DFT results

formula  symmetry  method  remark  result  experimental value
FeInIrS$_{5}$ (iron indium iridium sulfide)  No. 12  r2SCAN+rVV10  the magnetic order is undecided  maximum on-site magnetic moment 3.41 μ_B; volume magnetization μ$_{0M}$ 0.02 T; magnitude of the spin polarisation P at the Fermi energy 59 %; energy change from FM to the most stable non-FM ordering -281 meV per magnetic atom  -
CuTiTeO$_{5}$  No. 51  r2SCAN+rVV10  -  maximum on-site magnetic moment 0.60 μ_B; volume magnetization μ$_{0M}$ 0.00 T; energy change from FM to the most stable non-FM ordering -2 meV per magnetic atom  -
Co3O2(TeO3)  P-1  r2SCAN+U+rVV10  -  maximum on-site magnetic moment 2.62 μ_B; volume magnetization μ$_{0M}$ 0.08 T; energy change from FM to the most stable non-FM ordering -56 meV per magnetic atom  -
intermetallic MnRu$_{3}$  No. 221  r2SCAN  -  maximum on-site magnetic moment 3.34 μ_B; volume magnetization μ$_{0M}$ 0.15 T; magnitude of the spin polarisation P at the Fermi energy 8 %; energy change from FM to the most stable non-FM ordering 168 meV per magnetic atom  -
Ca$_{4}$NiO$_{5}$ (calcium nickel oxide)  No. 31  r2SCAN+U  -  maximum on-site magnetic moment 1.68 μ_B; volume magnetization μ$_{0M}$ 0.00 T; energy change from FM to the most stable non-FM ordering -30 meV per magnetic atom  -
CaFeScO$_{4}$ (calcium iron scandium oxide)  No. 14  r2SCAN+U  -  maximum on-site magnetic moment 3.98 μ_B; energy change from FM to the most stable non-FM ordering -52 meV per magnetic atom  -
MgSn$_{2}$VO$_{6}$ (magnesium tin vanadium oxide)  No. 2  r2SCAN+U  -  maximum on-site magnetic moment 1.54 μ_B; volume magnetization μ$_{0M}$ 0.00 T; energy change from FM to the most stable non-FM ordering -9 meV per magnetic atom  -
Ba$_{2}$NiAs$_{2}$ (barium nickel arsenide)  No. 12  r2SCAN  -  maximum on-site magnetic moment 0.88 μ_B; volume magnetization μ$_{0M}$ 0.00 T; magnitude of the spin polarisation P at the Fermi energy 0.00 %; energy change from FM to the most stable non-FM ordering -32 meV per magnetic atom  -
Co6NiPt  Fm-3m  r2SCAN  -  maximum on-site magnetic moment 2.06 μ_B; volume magnetization μ$_{0M}$ 1.61 T; magnitude of the spin polarisation P at the Fermi energy 61 %; energy change from FM to the most stable non-FM ordering 134 meV per magnetic atom  -
intermetallic Zr$_{2}$MoMn$_{2}$Fe  No. 63  r2SCAN  -  maximum on-site magnetic moment 3.07 μ_B; volume magnetization μ$_{0M}$ 0.00 T; magnitude of the spin polarisation P at the Fermi energy 0.00 %; energy change from FM to the most stable non-FM ordering -58 meV per magnetic atom  -
CrHf3N5  P21/m  r2SCAN  -  maximum on-site magnetic moment 2.35 μ_B; volume magnetization μ$_{0M}$ 0.00 T; energy change from FM to the most stable non-FM ordering -46 meV per magnetic atom  -
NiTeO3  Pnma  r2SCAN+U  -  maximum on-site magnetic moment 1.70 μ_B; volume magnetization μ$_{0M}$ 0.00 T; energy change from FM to the most stable non-FM ordering -24 meV per magnetic atom  ordered moment = 1.88 μB (for Ni, along b, 2.5 K, neutron powder diffraction)